First-principles data

r²SCAN+rVV10+SOC predicts that 1T-NbS2 in P-3m1 (at 1.5 GPa) has a volume of 18.8 Å³ per atom.

As measured, unstrained SnCdAs2 (I-42d) has a band gap of 0.26 eV. HSE06 hybrid DFT predicts that chalcopyrite SnCdAs2 in I-42d, no. 122 (-1% uniaxial strain along [100]) has a computed band gap of 0.26 eV.

DFT (PBEsol) gives Ni5GeSi in P4/mmm, no. 123 (-1% biaxial strain in the (110) plane) a volume of 11.3 Å³ per atom.

r2SCAN meta-GGA gives InCoFe in I4mm, no. 107 a lowest optical phonon at the zone centre (negative if imaginary) of 141.3 cm⁻¹.